Computed values

Formula & Space group & Case & Method & Remark & Calculated band gap [eV] & experimental value \\
\hline
Ag2BeSe4Ti & I-4 & P = 2 GPa & CAM-B3LYP & - & 4.75 & - \\
cinnabar-type HgO & - & +0.8% uniaxial strain along [0001] & LDA & - & 1.08 & unstrained HgO (montroydite, Pnma): band gap 1.9 eV \\
YLuHgO$_{2}$ & No. 107 & - & HSE06 & - & 0.00 & - \\
SrGa$_{2}$O$_{4}$ & No. 4 & - & DD-r²SCANH & - & 6.42 & SrGa2O4 (phase not stated): optical gap 4.7 eV (optical absorption) \\
SrZn2Al2 & I4/mmm & on the lattice of LaZn2Al2 & r²SCAN+rVV10 & - & 0.00 & - \\
W3GeSi2 & P4/mmm & - & LAK & - & 0.00 & - \\
KNaTa$_{2}$O$_{6}$ & No. 225 & -4.5% biaxial strain in the (001) plane & WC & - & 2.34 & - \\
CdI2-type VI$_{2}$ & - & +3% uniaxial strain along [1-100] & LDA & - & 0.60 & - \\
NbCdCl$_{4}$ & No. 12 & - & r²SCAN+D3(BJ) & - & 0.00 & - \\
perovskite KZnF3 & Pm-3m & - & HSE06 & - & 6.36 & - \\
Sc3ZnAl2 & P4/mmm & -3% biaxial strain in the (110) plane & LDA & - & 0.00 & - \\
SrLuAgSe$_{3}$ & No. 63 & on the lattice of SrLaAgSe3 & r²SCAN+D3(BJ)-ATM & - & 1.97 & - \\
HfZrTiTe$_{6}$ & No. 156 & - & HSE12+SOC & - & 0.00 & - \\
Cs2NaFeCl6 double perovskite & Fm-3m & +0.75% shear strain between [001] and [110] & B1WC & - & 2.68 & unstrained Cs2NaFeCl6 (cubic ordered double perovskite, Fm-3m): band gap 2.48 eV (single crystal, 90 K, optical absorption) \\
Al$_{5}$N$_{2}$Sb$_{3}$ & No. 44 & - & HISS & - & 0.00 & - \\
BaTiAs2O8 & C2/m & - & PBEsol & - & 2.46 & - \\
NbSn$_{3}$Se$_{8}$ & No. 10 & - & r²SCAN+D3(BJ) & - & 0.00 & - \\
CN & No. 58 & +0.5% uniaxial strain along [010] & WC & - & 3.95 & - \\
GaAl3As4 & Cm & - & HSE06 & - & 1.86 & Ga0.25Al0.75As (alloy, F-43m): band gap 2.0 eV (300 K, indirect, Schottky barrier photoresponse) \\
NbW$_{2}$MoSi$_{8}$ & No. 65 & - & MS0 & - & 0.00 & - \\
CoSi & Pnma & -1.2% biaxial strain in the (001) plane & LDA & - & 0.00 & - \\
La$_{2}$Pt$_{2}$IBr & No. 12 & - & vdW-DF3-opt1 & - & 1.16 & - \\
HfAuAl & No. 216 & - & HSEsol & - & 0.96 & - \\
KGaSSe & No. 12 & - & evGW0@PBEsol & - & 2.57 & - \\
LaSi$_{2}$TaO$_{8}$ & No. 119 & - & PBEsol & - & 3.06 & - \\
PdO$_{2}$ & No. 186 & - & HSE06+D3(BJ) & - & 2.54 & - \\
wolframite-type InVO$_{4}$ & No. 13 & +3% biaxial strain in the (001) plane, other dimensions held & DD-RSH-CAM & - & 3.87 & - \\
Ba$_{3}$Bi$_{2}$O$_{5}$Se & No. 123 & on the lattice of Ba3In2O5Se & evGW@r²SCAN & - & 0.70 & - \\
Ga2Al2N3As & P3m1 & +1% biaxial strain in the (0001) plane & HSE06 & - & 0.00 & - \\
PbSi3CGe3 & Pmm2 & - & HISS+SOC & doubtful & 0.78 & - \\
Cd$_{8}$S$_{5}$Te$_{3}$ & No. 156 & - & HSE06 & - & 0.70 & - \\
Au$_{4}$TeSe$_{5}$ & No. 87 & on the lattice of Ag4TeSe5 & WC & - & 0.00 & - \\